ordered Sn0.5Si0.5O2 (space group R-3m), at 2 GPa | GGA-PBEsol | V/N 22.0 Å^3/atom
YLuAl2O6 (space group P-3m1), at 10 GPa | GGA-PBE | V/N 11.2 Å^3/atom
ordered Ga0.5Al0.5As (space group C222), +3% equibiaxial strain in (010) | PET-OMAD-S (machine-learned potential) | V/N 23.5 Å^3/atom
InAl2N3 (space group Cm), -0.8% equibiaxial strain in (100) | PET-OMat-S+D3(BJ) (machine-learned potential) | V/N 11.9 Å^3/atom
ordered CaTi0.5Zr0.5O3 (space group P4/mmm) | r²SCAN | V/N 12.7 Å^3/atom
1T-hafnium disulfide | DFT-LDA | V/N 20.7 Å^3/atom
ZrO2 (space group P42/nmc), -1.5% biaxial strain in the (110) plane | PET-OMat-S (machine-learned potential) | V/N 11.3 Å^3/atom; vs observed: unstrained ZrO2 (P42/nmc): volume = 11.13 Å³/atom (diffraction)
TiPt4Te6Se4 (space group P3m1), -1.2% equibiaxial strain in (0001) | rev-vdW-DF2 | V/N 23.5 Å^3/atom
Li5PS4Cl2 (space group Amm2), -0.75% uniaxial strain along [010] | PET-MAD-S 1.6+D3(BJ) (machine-learned potential) | V/N 17.9 Å^3/atom
Li4AgF5 (space group R-3m), +2% equibiaxial strain in (0001) | DFT-LDA | V/N 8.9 Å^3/atom
gray tin (tin) | LAK | V/N 38.1 Å^3/atom; vs observed: volume = 34.19 Å³/atom (diffraction)
ordered ScTa0.5Nb0.5O4 (space group P2), [001] axis strained uniaxially by -2.25% | GGA-PBEsol | V/N 11.4 Å^3/atom
ordered W0.5Mo0.5Ge0.25Si1.75 (space group P4mm), +2.4% equibiaxial strain in (001) | r²SCAN | V/N 14.2 Å^3/atom
Pb2Sn3C5 (space group C2) | GGA-PBE | V/N 17.5 Å^3/atom
RuNi (space group P3m1) | GGA-PBE | V/N 12.5 Å^3/atom
Ag5SnPbO6 (space group P312), [11-20] axis strained uniaxially by -2.25% | r²SCAN | V/N 14.6 Å^3/atom
ZrTi2N3 (space group Fmmm) | GGA-PBEsol | V/N 10.3 Å^3/atom
NbMo3S8 (space group Pmm2), -2.4% equibiaxial strain in (010) | GFN1-xTB (tight binding) (remark: doubtful: it relaxed to a cell whose proportions differ from the given one's by over 8%) | V/N 16.6 Å^3/atom
AuGaSSe (space group R3m) | SevenNet-l3i5 (machine-learned potential) | V/N 19.4 Å^3/atom
divanadium nitride (V2N) (space group R-3m) | GGA-PBE | V/N 10.7 Å^3/atom
Cd2ZnTe3 (space group Cm), ordered Cm structure | GGA-PBEsol | V/N 32.0 Å^3/atom
YScAl2O6 (space group R3) | MACE-MPA-0 (machine-learned potential) | V/N 10.9 Å^3/atom
rock-salt hafnium carbide | GGA-PBE | V/N 12.5 Å^3/atom
HfNb2VC4 (space group R3m), +1% equibiaxial strain in (0001) | MACE-MPA-0 (machine-learned potential) | V/N 11.2 Å^3/atom
ordered SnHf0.5Zr0.5O3 (space group P4/mmm) | MACE-MPA-0 (machine-learned potential) | V/N 14.5 Å^3/atom
MoGe2 (space group Pnma), +3.6% uniaxial strain along [100] | GGA-PBEsol | V/N 15.8 Å^3/atom; vs observed: unstrained MoGe2 (Pnma): volume = 15.65 Å³/atom (diffraction)
ordered Sn0.0625Ge0.1875Si0.75 (space group R3m), -1.5% equibiaxial strain in (0001) | PET-MAD-S 1.6 (machine-learned potential) | V/N 20.9 Å^3/atom
ordered Ga0.6In0.4Sb (space group Imm2) | PET-MAD-S 1.6 (machine-learned potential) | V/N 31.3 Å^3/atom
ordered Ba0.5Ca0.5ZrO3 (space group Cmcm) | rigid-ion Morse (force field) | V/N 14.0 Å^3/atom
bismuth oxyselenide (Bi2O2Se) (space group I4/mmm), [001] axis strained uniaxially by -1.5% | GGA-PBE | V/N 18.9 Å^3/atom; vs observed: unstrained Bi2O2Se (I4/mmm): volume = 18.49 Å³/atom (diffraction)
Mg2Sn2As3 (space group R3m), -3% equibiaxial strain in (10-10) | GGA-PBE | V/N 23.1 Å^3/atom
GaB3N2As2 (space group R3m) | rev-vdW-DF2 | V/N 11.5 Å^3/atom